crystal	space group	case	functional	computed band-gap energy [eV]	experiment
Li(NH3)I	Cmc2_1	-	HSE06	5.24	-
Sr6YGa(BO3)6	R-3	-	DD-r2SCANH with spin-orbit coupling	8.38	-
Ag7ZnAu8F32	I422	-	PBE0	0.00	-
CaBi2S2F4	I4/mmm	-	HSE06	2.83	-
Ba8As5Cl	I-4	-	G0W0 with spin-orbit coupling	1.87	-
CuSi2Sb3	Cc	-	HSE06	0.09	-
Fe5AlSi4	P4/mmm	-	PBEsol	0.00	-
wolframite-type scandium niobate	-	start: r²SCAN	GW (G0W0@r2SCAN)	5.57	optical gap 4.8 eV (from a fit with excitons, not a Tauc plot, at room temperature, by diffuse reflectance, on a powder)
Nb2O2(Se2O5)(SeO3)2	Pc	-	HSE06	3.69	-
γ-tantalum oxynitride	-	start: r²SCAN	GW (G0W0@r2SCAN)	3.50	optical gap 2.15 eV (roughly, at an unstated temperature)
Sc5Si3	P6_3/mcm	-	PBEsol	0.00	band gap 0 eV (metallic, no gap)
HfSe2S	P2_1/m	-	HSE06	1.14	-